1. YPt2Zn3 (Imm2): MACE-MPA-0 (machine-learned potential) volume 17.2 Å³/atom
2. hcp cobalt metal (P63/mmc, No. 194), uniaxial strain ε = +2% along [1-100]: DFT-HSE06 (remark: doubtful: it relaxed to a cell whose proportions differ from the given one's by over 8%) volume 12.2 Å³/atom [experimental value: unstrained Co (P63/mmc): volume = 11.07 Å³/atom (diffraction)]
3. CNH6F (R3m, No. 160): r2SCAN+D3(BJ) volume 8.2 Å³/atom
4. HfS (hafnium monosulfide) (I41md, No. 109), under biaxial strain of -3% in the (001) plane: BEEF-vdW volume 16.6 Å³/atom
5. L12 PtPd3, under biaxial strain of -1% in the (001) plane: DFT-PBEsol volume 14.5 Å³/atom
6. In2TlAl2Sb5 (Imm2, No. 44), under an applied pressure of 6 GPa: PET-OMat-S (machine-learned potential) volume 30.5 Å³/atom
7. CdAl2SeTe3 (P1): MS0 volume 31.4 Å³/atom
8. BaPtSn2Si (I4mm): MS1 volume 24.1 Å³/atom